{"formula": "Ta7Mo", "sg": "P4/mmm", "xc": "EAM (force field)", "lowest ω_opt(Γ) (< 0 if imaginary) [cm⁻¹]": 80.92}
{"formula": "KInP2S7", "sg": "C2", "case": "at a pressure of 1 GPa", "xc": "HSE06", "me* [m_0]": 1.56}
{"formula": "LaPtPO", "sg": "P4/nmm", "xc": "LAK", "density of states within about 0.2 eV of the Fermi energy [states/eV per atom]": 0.298}
{"formula": "MgHg2S3", "sg": "Cc", "case": "uniaxial strain ε = -1.2% along [010]", "xc": "r2SCAN", "V/N [Å³/atom]": 25}
{"formula": "Cu2CdSiSe3Te", "sg": "Cm", "xc": "HSE06", "computed Eg [eV]": 1.4}
{"formula": "Cu3AsSe4", "sg": "P-43m", "case": "uniaxial strain ε = -1% along [001]", "measured": "unstrained Cu3AsSe4 (I-42m): band gap = 0.88 eV (298 K)", "xc": "HSE06", "computed Eg [eV]": 0.0}
{"formula": "MnCo2Pb", "sg": "Fm-3m", "case": "+0.75% uniaxial strain along [001]", "xc": "PBEsol", "remark": "doubtful", "electron spin polarization in an energy window around EF [%]": 47.10}
{"formula": "Fe5IrSi2", "sg": "P-4m2", "xc": "r2SCAN", "net magnetization [μB per atom]": 1.5}
{"formula": "LaBi2", "sg": "Pnma", "xc": "SevenNet-l3i5 (machine-learned potential)", "Debye temperature from elastic constants [K]": 124.2}
{"formula": "MgCdSeTe", "sg": "R3m", "case": "+2% biaxial strain in (10-10), no Poisson relaxation", "xc": "evGW0@PBEsol", "computed Eg [eV]": 1.7}
{"formula": "Zr2MnRh", "sg": "Cmmm", "xc": "r2SCAN", "density of states within about 0.4 eV of the Fermi energy [states/eV per atom]": 0.443, "ΔE relative to the P4/mmm ordered structure (33% unlike pairs) [meV/atom]": 24.84}
{"formula": "Cd4ZnHgSe5Te", "sg": "Cm", "case": "uniaxial strain ε = +3% along [001]", "xc": "PBEsol", "E_strain [meV/atom]": 3.021, "longitudinal stress in uniaxial tension (+) or compression (−) [GPa]": 1.223}
{"formula": "V2PdNi3", "sg": "P4/mmm", "xc": "PBEsol", "V/N [Å³/atom]": 12}
{"formula": "RhAgCu2", "sg": "Pmm2", "xc": "SevenNet-0 (machine-learned potential)", "remark": "without LO-TO splitting", "highest phonon wavenumber at q = 0 (without LO–TO splitting) [cm⁻¹]": 218}
{"formula": "Cr3Se4", "sg": "P-1", "case": "under biaxial strain of +3% in the (001) plane", "xc": "HISS", "net magnetization [μB per atom]": 0.0}
{"formula": "Sb4GaAs5", "sg": "I-4", "xc": "PET-OMat-S (machine-learned potential)", "remark": "without LO-TO splitting", "highest phonon wavenumber at q = 0 (without LO–TO splitting) [cm⁻¹]": 211}
{"formula": "FeB-type MnB", "case": "uniaxial ε_[010] = +1.5%, ε⊥ = 0", "xc": "optPBE-vdW", "density of states within about 0.2 eV of the Fermi energy [states/eV per atom]": 0.585, "electron spin polarization in an energy window around EF [%]": 30.18, "maximum site-projected spin moment [Bohr magnetons]": 1.841}
{"formula": "In4GaAlAs6", "sg": "Cm", "xc": "PET-MAD-S 1.6 (machine-learned potential)", "V/N [Å³/atom]": 26}
{"formula": "Cs2RbNbOF5", "sg": "I4mm", "xc": "PBEsol", "density of states within about 0.2 eV of the Fermi energy [states/eV per atom]": 0.547}
{"formula": "MgCu4In", "sg": "F-43m", "xc": "r2SCAN", "V/N [Å³/atom]": 14}
{"formula": "C4H8N10O8", "sg": "P-1", "measured": "a = 5.769, b = 7.321, c = 8.406 Å (single crystal, 296 K, single-crystal X-ray diffraction, on the paper's own axes)", "xc": "r²SCAN+D3(BJ)", "cell parameter a [Å]": 5.765, "unit cell dimension b [Å]": 7.298, "length of lattice vector c [Å]": 8.185, "mass density [g/cm3]": 1.897, "average nearest-neighbor distance ⟨dNN⟩ [Å]": 1.197, "shortest C–neighbor distance in the first coordination shell [Å]": 1.312}
{"formula": "FeNb2S6", "sg": "Cm", "case": "Cm order with 56% unlike pairs", "xc": "HISS", "remark": "doubtful: it includes the strain energy of another functional's geometry", "ΔE relative to the Cm ordered structure (67% unlike pairs) [meV/atom]": -21.04}
{"formula": "Mn2Rh3Ge", "sg": "P-3m1", "case": "at 6 GPa", "xc": "PBEsol", "(V − V0)/V0 [%]": -2.555}
{"formula": "Sc4AsS4", "sg": "I4/m", "xc": "MACE-MPA-0 (machine-learned potential)", "V/N [Å³/atom]": 20}
{"formula": "Co5Mo3", "sg": "P4/mmm", "xc": "LAK", "remark": "not the ground state", "electron spin polarization in an energy window around EF [%]": -16.19, "maximum site-projected spin moment [Bohr magnetons]": 1.844}
{"formula": "Hf2RhAu3", "sg": "P4mm", "xc": "PBEsol", "density of states within about 0.2 eV of the Fermi energy [states/eV per atom]": 0.452}
{"formula": "niccolite (NiAs)", "xc": "r2SCAN", "remark": "without LO-TO splitting", "highest phonon wavenumber at q = 0 (without LO–TO splitting) [cm⁻¹]": 285}
{"formula": "Sc2Zn5Ga", "sg": "Amm2", "xc": "MACE-MPA-0 (machine-learned potential)", "V/N [Å³/atom]": 17}
{"formula": "KAlSe2", "sg": "I4/mcm", "case": "under biaxial strain of +2.4% in the (001) plane", "xc": "HSE06", "computed Eg [eV]": 3.8}
{"formula": "SnSSe", "sg": "P6_3mc", "xc": "r²SCAN+rVV10", "single-crystal elastic constant C13 [GPa]": 12.29, "single-crystal elastic constant C33 [GPa]": 29.14, "single-crystal elastic constant C44 [GPa]": 10.60, "Poisson's ratio (Voigt–Reuss–Hill average)": 0.235}
{"formula": "KAuCl4", "sg": "P2_1/c", "case": "uniaxial strain ε = +2.4% along [010]", "xc": "WC", "me* [m_0]": 0.97}
{"formula": "Au2CuIn4", "sg": "C2/m", "case": "at a pressure of 1 GPa", "xc": "SG4", "computed Eg [eV]": 0.0}